Al3 As3 Ga4 P4 [Imm2, orthorhombic] by r2SCAN → theoretical largest eigenvalue gap in the neighborhood of the Fermi level 1.508 eV, theoretical energy separation between the highest filled and lowest empty states 1.508 eV
NaO2Cl [C2/c] by revM06 → theoretical largest eigenvalue gap in the neighborhood of the Fermi level 6.505 eV, theoretical energy separation between the highest filled and lowest empty states 6.505 eV
orthorhombic cadmium diphosphide, Fe-on-Cd substitution, 1 in 8 by r²SCAN+rVV10 → theoretical largest eigenvalue gap in the neighborhood of the Fermi level 0.672 eV, theoretical energy separation between the highest filled and lowest empty states 0.672 eV [lab value: undoped CdP2 (P43212): band gap = 2.06 eV (single crystal, 300 K)]
Ba2CN2I2 [C2/m] by PBEsol → theoretical largest eigenvalue gap in the neighborhood of the Fermi level 3.542 eV, theoretical energy separation between the highest filled and lowest empty states 3.542 eV
Rb4HCl3 [Cmmm] by TASK → theoretical largest eigenvalue gap in the neighborhood of the Fermi level 6.532 eV, theoretical energy separation between the highest filled and lowest empty states 6.532 eV
Cd3 Hg3 Se1 Te5 [P3m1, trigonal] by HSE06 → theoretical largest eigenvalue gap in the neighborhood of the Fermi level 0.284 eV, theoretical energy separation between the highest filled and lowest empty states 0.284 eV
AgAlTe$_2$ (silver aluminium telluride) [I$\bar{4}$2d, tetragonal] by B3PW91 → theoretical largest eigenvalue gap in the neighborhood of the Fermi level 2.372 eV, theoretical energy separation between the highest filled and lowest empty states 2.372 eV [lab value: band gap = 2.27 eV]
Cr1 Cu1 S3 Sr1 [P2$_1$/m, monoclinic] by HSE06 → theoretical largest eigenvalue gap in the neighborhood of the Fermi level 1.308 eV, theoretical energy separation between the highest filled and lowest empty states 1.308 eV, largest on-site spin moment 2.993 Bohr magnetons
Ge1 Hf3 O8 [I$\bar{4}$2m, tetragonal] by r²SCAN+rVV10 → theoretical largest eigenvalue gap in the neighborhood of the Fermi level 5.203 eV, theoretical energy separation between the highest filled and lowest empty states 5.203 eV
P1 Se3 Sn1 [P2$_1$/c, monoclinic], Si-on-Sn substitution, 1 in 8 by DD-r²SCANH → theoretical largest eigenvalue gap in the neighborhood of the Fermi level 2.494 eV, theoretical energy separation between the highest filled and lowest empty states 2.494 eV [lab value: undoped P1 Se3 Sn1 (P21/c): band gap = 1.73 eV (single crystal)]
Br1 Sb1 Te1 [P3m1, trigonal] by HSE06+D3(BJ) → theoretical largest eigenvalue gap in the neighborhood of the Fermi level 1.329 eV, theoretical energy separation between the highest filled and lowest empty states 1.329 eV
Sr5Cu2O8 [I4/mmm], neutral N interstitial, 45-atom cell by HSE06 → theoretical largest eigenvalue gap in the neighborhood of the Fermi level 1.488 eV, theoretical energy separation between the highest filled and lowest empty states 1.488 eV, total magnetization of the cell 1 Bohr magnetons, largest on-site spin moment 0.599 Bohr magnetons